[LDA] BiAu3S4 (space group I-42m): volume = 23.3 Å³ per atom
[HSE06] CsSbO2 (space group C2/c): volume = 24.8 Å³ per atom
[r²SCAN+rVV10] Mo5V3 (space group P4/mmm), at 16 GPa: volume = 13.7 Å³ per atom
[PET-OMAD-S (machine-learned potential)] Ga2Y (space group P6/mmm): volume = 20.2 Å³ per atom [measured: volume = 21.10 Å³/atom (diffraction)]
[HSE12] Ta3ZrW2 (space group P4/mmm): volume = 18.0 Å³ per atom
[r²SCAN+rVV10] PtSn2Se3S3 (space group P1): volume = 23.7 Å³ per atom
[WC] Al2Cu2Ag2ZrHf (space group P-4m2): volume = 16.1 Å³ per atom
[rSCAN] palladium silicide (Pd2Si) (space group P4/nmm): volume = 14.6 Å³ per atom [measured: Pd2Si (P-62m): volume = 13.94 Å³/atom (diffraction)]
[r2SCAN] Li2PbO3 (space group C2/c): volume = 12.6 Å³ per atom
[r²SCAN+SOC] V3Ta3CN2 (space group P3m1): volume = 12.1 Å³ per atom
[PBEsol] Au2Sr4N (space group I4/mmm): volume = 28.5 Å³ per atom
[SG4] InScS2 (space group R3m): volume = 21.4 Å³ per atom
[PBEsol] ZrSnGe2O8 (space group Imm2): volume = 11.0 Å³ per atom
[r2SCAN] Sr2SbBr (space group I4_1/amd): volume = 36.6 Å³ per atom
[r²SCAN+SOC] Pd3Mg (space group R-3m): volume = 15.2 Å³ per atom
[HSE06] ordered In0.6Al0.4As (space group R3m), at 3 GPa: volume = 25.1 Å³ per atom
[Stillinger-Weber (force field)] HgCd5S2Te4 (space group P3m1): volume = 30.7 Å³ per atom
[HSE06] InScO (space group R-3m): volume = 17.6 Å³ per atom
[OFR2] InGaYLa (space group F-43m): volume = 25.9 Å³ per atom
[PBEsol] ZnBeCaTe3 (space group P3m1): volume = 29.7 Å³ per atom
[r2SCAN] ordered BeS0.5Se0.5 (space group I-42d): volume = 15.8 Å³ per atom
[optPBE-vdW] MgCo (space group Pm-3m): volume = 14.0 Å³ per atom [measured: MgCo (Fd-3m): volume = 15.57 Å³/atom (diffraction)]
[PBEsol] BiTeF (space group P6_3mc): volume = 26.7 Å³ per atom
[PET-OMat-S (machine-learned potential)] ordered Sr0.5Ca0.5Cl2 (space group P4/mmm): volume = 27.4 Å³ per atom